{"compound": "ceria (CeO2)", "space_group": "Fm-3m, cubic", "method": "DFT (LDA)", "lowest optical phonon at the zone centre (negative if imaginary) [cm⁻¹]": 295.1, "mean electronic relative permittivity": 7.835, "measured": "electronic permittivity 5.31 (single crystal, transmissivity and reflectivity)"}
{"compound": "ordered CuAl0.5Ga0.5O2", "space_group": "P-3m1, trigonal", "method": "MACE-MPA-0 (machine-learned potential)", "lowest optical phonon at the zone centre (negative if imaginary) [cm⁻¹]": 62.43}